At the PBE+D3(BJ) level, Mg$_3$SbBi in P3m1, no. 156 (+1.6% (0001) biaxial strain) shows a mean atomic volume of 27 Å³ per atom.
At the DFT (PBEsol) level, Cs$_2$BaSnI$_6$ in P4/m, no. 83 (+0.5% (001) biaxial strain) shows a mean atomic volume of 50 Å³ per atom.
At the PET-MAD-S 1.6 (machine-learned potential) level, GeWO$_5$ in I4mm, no. 107 (at 1.5 GPa) shows a mean atomic volume of 16 Å³ per atom.
At the PET-MAD-S 1.6 (machine-learned potential) level, ZrTa2Nb3N6 in Cm (+0.75% uniaxial strain along [001]) shows a mean atomic volume of 11 Å³ per atom.
According to PET-OMat-S (machine-learned potential), Ge$_3$Si in P$\bar{4}$m2, no. 115 ([001] axis strained uniaxially by -1%) has a mean atomic volume of 23 Å³ per atom.
According to PET-OMat-S (machine-learned potential), alpha-quartz SiO2 in P3121 (+1% biaxial strain in the (11-20) plane) has a mean atomic volume of 14 Å³ per atom. When unstrained SiO2 (P3221) is measured, the volume is 12.56 Å³/atom (298 K, diffraction).
According to SevenNet-0 (machine-learned potential), Ni3N in P6322 has a mean atomic volume of 10 Å³ per atom.
At the DFT-LDA level, rock-salt TiN (-1% (001) biaxial strain) shows a mean atomic volume of 9 Å³ per atom. Measurements on unstrained TiN (Fm-3m) find a volume of 9.51 Å³/atom (diffraction).